{"compound": "rhombohedral Al2CuAg2", "space_group": "R3m", "system": "(11-20) face, 7.1 Å thick layer", "method": "PBEsol", "vacuum work function [eV]": 4.32}
{"compound": "monoclinic Pb3STe2", "space_group": "C2/m", "method": "TASK", "computed band gap [eV]": 1.46}
{"compound": "tetragonal SnAl4Ag3Ba2", "space_group": "P-4m2", "system": "neutral Va_Al center (site 1 of 3), 30-atom supercell", "method": "r2SCAN+SOC", "N(E) within ~0.4 eV of EF [states/eV per atom]": 0.509}
{"compound": "tetragonal SnCd3S4", "space_group": "P4/mmm", "system": "Se_S center (next to 5 Cd and 1 Sn), 1-in-16 replacement", "method": "r2SCAN", "N(E) within ~0.4 eV of EF [states/eV per atom]": 0.100}
{"compound": "orthorhombic Pd3HfSc2Ge3", "space_group": "Amm2", "system": "(010) face, 17.4 Å thick layer", "method": "PBEsol", "surface energy γ [J/m^2]": 1.88}
{"compound": "In2HfCl2Br4", "space_group": "C2/m", "method": "OFR2", "computed smallest direct gap [eV]": 3.075}
{"compound": "orthorhombic TaYN2O", "space_group": "Pmc2_1", "system": "(010) face, 6.1 Å thick layer", "experiment": "bulk TaYN2O (alloy, Pnma): band gap = 2.1 eV (diffuse reflectance)", "method": "HISS+SOC", "computed band gap [eV]": 3.02}
{"compound": "rhombohedral Zn3Mg2Se4Te", "space_group": "R3m", "system": "(11-20) face, 4.1 Å thick layer", "method": "PBEsol", "EA [eV]": 3.36}
{"compound": "monoclinic AlInTe3", "space_group": "P2_1/c", "method": "PBEsol", "ΔHf [eV atom⁻¹]": -0.30}
{"compound": "Sr2CeO4", "space_group": "Pbam", "method": "SevenNet-0 (machine-learned potential)", "mean atomic volume [Å³/atom]": 16.7}
{"compound": "Mg2RuPt9", "space_group": "P4/mmm", "system": "Co substituting for Ru, 1 in 4", "method": "PBEsol", "remark": "doubtful", "substitution energy E_sub [eV]": -0.58}
{"compound": "ScNi8P2", "space_group": "C2/m", "system": "(001) surface, 6.7 Å film", "method": "HSE06", "vacuum work function [eV]": 4.55}
{"compound": "tetragonal Mg2Sr3", "space_group": "P4/mmm", "system": "(110) face, 11.8 Å thick layer", "method": "r2SCAN", "avg. NN distance rNN [Å]": 3.572, "geometric slab thickness excluding atomic radii [Å]": 9.091, "shortest interatomic distance d_min [Å]": 3.469}
{"compound": "trigonal Ag2SrS2", "space_group": "P-3m1", "method": "PET-MAD-S 1.6 (machine-learned potential)", "bulk modulus B [GPa]": 56}
{"compound": "monoclinic Bi3Na6K6Sb", "space_group": "Cm", "method": "HSE06", "remark": "doubtful: it includes the strain energy of another functional's geometry", "ΔH_mix relative to K3Na3Bi2 (P3m1) and K3Na3Sb2 (P3m1) [meV per atom]": 1.471}
{"compound": "orthorhombic SnInCu2", "space_group": "Pmmn", "system": "(100) face, 8.1 Å thick layer", "method": "WC", "remark": "doubtful", "N(E) within ~0.2 eV of EF [states/eV per atom]": 0.471}
{"compound": "Rh3CuZn2", "space_group": "Cmmm", "method": "PBEsol", "lowest zone-center optical phonon frequency (negative if imaginary) [cm⁻¹]": 22.80}
{"compound": "trigonal La2UO6", "space_group": "P-3m1", "system": "(11-20) face, 7.8 Å thick layer", "method": "r2SCAN", "computed band gap [eV]": 1.96}
{"compound": "hexagonal Ti2PBi", "space_group": "P6_3/mmc", "system": "neutral Bi_P center, 32-atom cell, μi = μi(pure element)", "method": "LDA", "remark": "doubtful: it includes the strain energy of another functional's geometry", "formation energy E_f [eV]": 2.79}
{"compound": "W4Cr9", "space_group": "R-3m", "method": "HSE06", "mean atomic volume [Å³/atom]": 12.7}
{"compound": "orthorhombic Sn4In2NiSc2", "space_group": "Cmmm", "system": "(100) face, 6.3 Å thick layer", "method": "PET-MAD-S 1.6 (machine-learned potential)", "surface energy γ [J/m^2]": 0.97}
{"compound": "rorisite (CaFCl)", "space_group": "P4/nmm", "system": "O_Cl center, +1.2% (001) epitaxial strain, dopant fraction 1/8", "method": "PBEsol", "unit-cell parameter a [Å]": 3.892, "unit-cell parameter c [Å]": 6.630, "average distance from the dopant site to its 13 nearest neighbors [Å]": 2.993, "lattice volume change on a per-atom basis [%]": -0.411}
{"compound": "Rb5CoTeO2", "space_group": "P4/mmm", "system": "neutral Rb vacancy (13-fold site), 36-atom cell, from the pure elements", "method": "LDA", "remark": "doubtful: it includes the strain energy of another functional's geometry", "formation energy E_f [eV]": 1.37}
{"compound": "trigonal CoBaO2", "space_group": "P3_121", "method": "PBEsol+U+SOC", "largest atomic spin magnetic moment [Bohr magnetons]": 2.719, "maximum absolute local orbital moment [Bohr magnetons]": 0.181}